{"formula": "NiCoAs₂", "sg": "P3̄m1", "xc": "PBEsol", "remark": "doubtful: it includes the strain energy of another functional's geometry", "heat of formation [eV/atom]": -0.23}
{"formula": "SnBaF₄", "sg": "P4/nmm", "case": "two-dimensional crystal, number of layers: 2", "xc": "PET-OMat-S+D3(BJ) (machine-learned potential)", "energy of cleavage [J m-2]": 0.29}
{"formula": "wurtzite ZnS", "case": "(112̄0) facet, film thickness 11.3 Å", "xc": "HSE06@PBE", "electron affinity (EA) [eV]": 3.16, "lab value": "ZnS (phase not stated): electron affinity 3.8 eV"}
{"formula": "YSi₂TaO₈", "sg": "I4̄m2", "xc": "HSE06@PBE", "calculated maximum gap around the Fermi energy [eV]": 5.479, "calculated energy of the lowest unoccupied state relative to the highest occupied state [eV]": 5.479}
{"formula": "Al₂Cd", "sg": "Immm", "case": "(100) facet, film thickness 13.0 Å", "xc": "MACE-MPA-0 (machine-learned potential)", "surface energy σ [J m-2]": 0.58}
{"formula": "ordered CuGa₀.₅Al₀.₅O₂", "sg": "P3̄m1", "case": "(101̄0) facet, film thickness 12.6 Å", "xc": "LDA", "VBM depth below vacuum [eV]": 5.31}
{"formula": "CeLaTe6", "sg": "Amm2", "case": "sheet, 2 layers", "xc": "r²SCAN", "work function [eV]": 5.04}
{"formula": "PbFCl-type BaHCl", "case": "(100) facet, film thickness 6.6 Å", "xc": "PBE", "electron affinity (EA) [eV]": 1.36}
{"formula": "ordered Ge₀.₁₂₅Si₀.₈₇₅", "sg": "R3", "case": "N-for-Ge substitution (N(Ge)), site fraction 1/4", "xc": "PBEsol", "density of states within about 0.4 eV of the Fermi energy [states/eV per atom]": 0.195}
{"formula": "ordered GaSe₀.₅S₀.₅", "sg": "P3m1", "xc": "PBEsol+D3", "calculated maximum gap around the Fermi energy [eV]": 0.992, "calculated energy of the lowest unoccupied state relative to the highest occupied state [eV]": 0.992}
{"formula": "GeCrTe₃", "sg": "R3̄", "xc": "WC", "magnetization M [μ_B/atom]": 0.60, "lab value": "saturation moment per atom 0.6 μB (layered van der Waals honeycomb, single crystal, 2 K, isothermal magnetization)"}
{"formula": "RuTiCaPbO₆", "sg": "I4̄", "xc": "PBE", "mass density [g/cm3]": 6.757, "mean nearest-neighbour distance [Å]": 2.091, "lattice parameter along the a axis [Å]": 5.519, "cell length c [Å]": 7.943, "average distance between Ru and its 6 nearest neighbours [Å]": 1.996, "average distance between Ti and its 6 nearest neighbours [Å]": 1.977}
{"formula": "Li2TaNbO6", "sg": "Fm-3m", "xc": "SevenNet-l3i5 (machine-learned potential)", "highest phonon frequency at q = 0 for the cell used in the calculation [cm-1]": 948.5}
{"formula": "B2 MgSc", "sg": "Pm-3m", "case": "(110) surface, 5.0 Å film", "xc": "WC", "remark": "doubtful", "density of states at the Fermi energy [states/eV per atom]": 1.704}
{"formula": "AuCuSn2", "sg": "P-3m1", "case": "(11-20) surface, 8.6 Å film", "xc": "PBE", "work function [eV]": 4.42}
{"formula": "SnSiC2", "sg": "P-4m2", "xc": "optB88-vdW", "atomic volume [Å³ per atom]": 13.3}
{"formula": "B1 PbS", "case": "(001) facet, film thickness 11.8 Å", "xc": "LDA", "electron affinity (EA) [eV]": 3.54, "lab value": "PbS (Fm-3m): electron affinity 4.6 eV (300 K)"}
{"formula": "B2 AlFe", "case": "(110) facet, film thickness 4.1 Å", "xc": "PBE", "surface energy σ [J m-2]": 1.77}
{"formula": "Rh₂Sr", "sg": "Fd3̄m", "case": "neutral C interstitial (Cᵢ), supercell of 24 atoms", "xc": "PBEsol", "density of states within about 0.4 eV of the Fermi energy [states/eV per atom]": 1.031}
{"formula": "Al₂NP", "sg": "P3m1", "case": "Ga-for-Al substitution (Ga(Al)) (3-fold site), 1 in every 18, with -0.5% equibiaxial strain parallel to (0001) in the ordered crystal's frame", "xc": "PBE", "remark": "doubtful: it includes the strain energy of another functional's geometry", "ΔE_sub [eV]": 1.21}
{"formula": "rock-salt ScS", "xc": "optB88-vdW", "atomic volume [Å³ per atom]": 17.7, "lab value": "volume 17.23 Å³/atom (diffraction)"}
{"formula": "ordered Hf₀.₅Zr₀.₅TaNbVC₄", "sg": "R3m", "xc": "PBEsol", "heat of formation [eV/atom]": -0.67}
{"formula": "ordered CoNiSi₀.₅Ge₀.₅", "sg": "Pm", "case": "neutral Ni vacancy (V(Ni)) (next to 5 Co, 3 Ge, 3 Ni and 2 Si), 24-site supercell, all Δμ = 0 relative to the elemental phases", "xc": "r²SCAN", "remark": "doubtful: it includes the strain energy of another functional's geometry", "E_form [eV]": 1.28}
{"formula": "Li2Se", "sg": "Immm", "case": "neutral F interstitial, under +0.5% of biaxial strain in the (110) plane, 24-atom cell", "xc": "PBE", "calculated maximum gap around the Fermi energy [eV]": 2.360, "calculated energy of the lowest unoccupied state relative to the highest occupied state [eV]": 0.000}
{"formula": "Cr₃P", "sg": "I4̄", "xc": "r²SCAN", "remark": "doubtful", "density of states within about 0.4 eV of the Fermi energy [states/eV per atom]": 0.886}
{"formula": "ordered RuCl₁.₅Br₁.₅", "sg": "Pm", "case": "neutral antisite Br on the Cl sublattice (Br(Cl)) (site 5 of 6), 32-site supercell, all Δμ = 0 relative to the elemental phases", "xc": "PET-MAD-S 1.6 (machine-learned potential)", "remark": "doubtful: it includes the strain energy of another functional's geometry", "E_form [eV]": 0.29}
{"formula": "CaF2-type NiSi₂", "case": "Au-for-Ni substitution (Au(Ni)), site fraction 1/8", "xc": "LDA", "density of states within about 0.4 eV of the Fermi energy [states/eV per atom]": 0.316}
{"formula": "ecandrewsite (TiZnO₃)", "case": "(0001) facet, film thickness 9.2 Å", "xc": "PBE+U", "VBM depth below vacuum [eV]": 6.18}
{"formula": "MoTi₂Hf₃N₆", "sg": "Pm", "xc": "PET-OMAD-S (machine-learned potential)", "heat of formation [eV/atom]": -1.66}
{"formula": "ordered In₀.₆Ga₀.₄P₀.₄As₀.₆", "sg": "R3m", "xc": "PET-OMat-S (machine-learned potential)", "C44 [GPa]": 26.83, "Poisson's ratio from the Hill-averaged bulk and shear moduli": 0.271, "HV (empirical estimate) [GPa]": 4.477, "longitudinal sound speed in the polycrystalline material [km s⁻¹]": 4.383, "S-wave velocity of the polycrystalline material [km s⁻¹]": 2.458, "ΘD (elastic) [K]": 274.6}
{"formula": "Al₄CuRu", "sg": "I422", "xc": "PET-MAD-S 1.6 (machine-learned potential)", "heat of formation [eV/atom]": -0.36}
{"formula": "CrN", "sg": "P6̄m2", "case": "(112̄0) facet, film thickness 5.4 Å", "xc": "r2SCAN+rVV10", "work function [eV]": 4.71}